DFT results

* tetragonal Hf-Ag compound HfAg (P4/nmm, #129): revTPSS cell length a 3.396 Å, lattice parameter c 6.532 Å
* Pd2MnSn (Fm-3m): HSEsol cell length a 6.355 Å [lab value: a = 6.383 Å (diffraction)]
* Nb2C (Pnma): r²SCAN+D3 cell length a 10.929 Å, length of lattice vector b 3.080 Å, lattice parameter c 4.955 Å
* beta-Ag2MoO4: revPBE+D3 (remark: D3 may have made this false) cell length a 9.335 Å [lab value: a = 9.279 Å (cubic)]
* rock-salt FNa: PBE+D3 cell length a 4.628 Å [lab value: a = 4.615 Å (rock salt, X-ray diffraction)]
* orthorhombic Cu3PS4 (Pmn21, #31): r²SCAN cell length a 7.220 Å, length of lattice vector b 6.291 Å, lattice parameter c 6.038 Å [lab value: a = 7.289, b = 6.334, c = 6.083 Å (single crystal, 296 K, single-crystal XRD, on the paper's own axes)]
* cubic perovskite KMnF3 (Pm-3m): PBEsol cell length a 4.163 Å [lab value: a = 4.185 Å (235 K, high-resolution time-of-flight neutron powder diffraction)]
* CsCl-type FeTi: vdW-DF2 cell length a 3.003 Å [lab value: a = 2.977 Å (CsCl structure, 298 K)]
* tetragonal Ge3Nb5: rVV10 cell length a 10.279 Å, lattice parameter c 5.206 Å [lab value: a = 10.148, c = 5.152 Å (α, Mo5Si3 type)]
* wurtzite ZnS (P63mc): r²SCANh cell length a 3.809 Å, lattice parameter c 6.243 Å [lab value: a = 3.819, c = 6.246 Å (2H)]
* Cu2Sb (P4/nmm): PBE0 cell length a 3.997 Å, lattice parameter c 6.161 Å [lab value: a = 3.99, c = 6.09 Å (Cu2Sb type)]
* calcite-type BO3V: MS2 cell length a 4.633 Å, lattice parameter c 14.473 Å [lab value: a = 4.573, c = 14.32 Å (diffraction)]
* O'3-NaNiO2: RPBE cell length a 5.601 Å, length of lattice vector b 2.878 Å, lattice parameter c 5.730 Å, unit cell parameter beta 111.80 ° [lab value: a = 5.319, b = 2.845, c = 5.583 Å (Rietveld refinement of powder X-ray and neutron diffraction, on the paper's own axes)]
* monoclinic La2O7Ti2: B3LYP cell length a 7.766 Å, length of lattice vector b 5.668 Å, lattice parameter c 13.301 Å, unit cell parameter beta 98.40 ° [lab value: a = 7.809, b = 5.546, c = 13.014 Å (powder diffraction, on the paper's own axes)]
* anti-ReO3 Cu3N: revPBE+D3 cell length a 3.768 Å [lab value: a = 3.807 Å (ReO3 type)]
* triclinic AgBiP2S6 (P-1, #2): LDA cell length a 6.265 Å, length of lattice vector b 7.043 Å, lattice parameter c 9.447 Å, α 92.23 °, unit cell parameter beta 91.32 °, unit cell angle ∠(a, b) 96.12 ° [lab value: a = 6.383, b = 7.144, c = 9.537 Å (single crystal, 298 K, single-crystal X-ray diffraction, on the paper's own axes)]